According to DFT-PBE, NbN (space group Fm-3m) has an electronic DOS in a window of about ±0.2 eV centered on the Fermi energy of 0.497 states/eV per atom, an average vF of 8.302 10⁵ m/s, a Hill shear modulus of 135.1 GPa, a Hill Young's modulus EH of 353.7 GPa, an elastic stiffness constant C11 of 656.9 GPa and an elastic stiffness constant C12 of 135.3 GPa. In experiments on it, the shear modulus is 165 GPa (Voigt average of elastic constants measured by neutron scattering), the Young's modulus is 360 GPa (cubic, 298 K), the C11 is 608 GPa (295 K, neutron scattering) and the C12 is 134 GPa (295 K, neutron scattering).

At the DFT-PBE level, Au4V2O7 (space group P-3m1) (at the lattice parameters of Tl4V2O7) shows an average nearest-neighbor distance of 1.923 Å and a mean radius of the first coordination shell around the gold site of 2.903 Å.

According to EAM (force field), TiAl (space group P-6m2) (-1% (0001) biaxial strain) has a V/N of 16.4 Å³ per atom.

According to DFT-r2SCAN, AgVO3 (space group Fd-3m) (at the lattice parameters of AgTaO3) has a CBM effective mass of 0.52 m₀.

At the DFT (LDA) level, GeBiSbTe4 (space group R3m) (+2.4% [1-100] uniaxial strain) shows a V/N of 30.7 Å³ per atom.

At the MACE-MPA-0 (machine-learned potential) level, zinc-blende HgSe (space group F-43m) (on the lattice of CdSe) shows a vL (polycrystal) of 2.784 km/s, a polycrystalline shear wave velocity of 1.231 km/s and an elastic Debye temperature θD of 132.7 K. In experiments on unstrained HgSe (zincblende, F-43m), the Debye temperature is 151 K (from elastic constants, low-temperature limit).

At the PET-OMAD-S (machine-learned potential) level, ordered Mg0.5Cd0.5Se0.25Te0.75 (space group Fmm2) shows a formation energy of -0.66 eV atom⁻¹.

At the GW (G0W0 from LDA) level, InGa2P3 (space group P3m1) (-1.2% (11-20) biaxial strain) shows a theoretical minimum vertical band gap of 1.425 eV.

According to mBJ, YAl2N3 (space group Immm) has a theoretical minimum vertical band gap of 2.823 eV.

At the DFT-HSE06 level, InScO3 (space group R3c) (at the lattice parameters of GaScO3) shows a theoretical bandgap energy of 5.07 eV.

According to DFT-r2SCAN, Al3As2Sb (space group P3m1) (remark: without LO-TO splitting) has a maximum zone-center phonon frequency (no LO-TO splitting) of 372 cm^-1.

At the r2SCAN+rVV10 level, ordered W0.5Mo0.5S2 (space group P-6m2) (+1.5% (0001) biaxial strain, out-of-plane dimension fixed) shows a directionally averaged hole effective mass (harmonic mean) of 0.666 m₀, a strain-induced change in total energy of 7.498 meV per atom and an average of the two in-plane principal stresses (tension taken as positive) of 4.299 GPa.

At the DFT-PBE level, TiCoSi (space group Pnma) shows a maximum first-shell Si–neighbour separation r_max of 2.632 Å.

At the AM05 level, TiVGe2Si2 (space group F222) shows a V/N of 14.0 Å³ per atom.

At the DFT (LDA) level, InTlNSb (space group P3m1) (remark: doubtful) shows an average vF of 5.928 10⁵ m/s.

At the DFT-PBEsol level, ordered PbZr0.5Ti0.5O3 (space group P4mm) (-1.5% (001) biaxial strain) shows a strain-induced change in total energy of 3.653 meV per atom and an average of the two in-plane principal stresses (tension taken as positive) of -2.719 GPa.

According to DFT (LDA), ordered Sn0.2Si0.8C (space group R3m) has a theoretical bandgap energy of 0.99 eV.

At the PET-OMAD-S (machine-learned potential) level, ordered Cd0.75Hg0.25S0.25Te0.75 (space group Pm) shows a Hill shear modulus of 13.12 GPa, a Hill Young's modulus EH of 35.75 GPa, a Poisson's ratio νH in the Hill approximation of 0.363, a vL (polycrystal) of 3.129 km/s, a polycrystalline shear wave velocity of 1.452 km/s and an elastic Debye temperature θD of 153.7 K.

At the DFT-PBEsol level, ZrSiC2 (space group R3m) (-0.8% [0001] uniaxial strain) shows a CBM effective mass of 0.49 m₀.

According to DFT-PBE, a sheet of Hg6Si2O7 (+1.2% uniaxial strain along a shortest lattice vector) has an ionization potential (IP) of 5.59 eV.

At the PBE+D3(BJ) level, SnSTe (space group P21/m) (+3% biaxial strain in the (010) plane) shows a maximum first-shell Sn–neighbour separation r_max of 2.983 Å and a strain component in the direction normal to (010) of -1.915 %.

According to DFT-PBE, PtNi3Ge2Si2 (space group Pm) (pressurized to 1.5 GPa) has a unit cell dimension a of 5.375 Å, a unit-cell parameter b of 3.484 Å, a cell length c of 5.838 Å, a crystal density of 8.697 g/cc, an average nearest-neighbor distance of 2.348 Å and a minimum first-shell distance around Pt of 2.369 Å.

According to vdW-DF, TiNbRu4Al2 (space group P4/mmm) (-2% (001) biaxial strain) has a V/N of 14.6 Å³ per atom.

According to DFT-PBEsol, GaAlP2 (space group Pmc21) has a V/N of 20.3 Å³ per atom.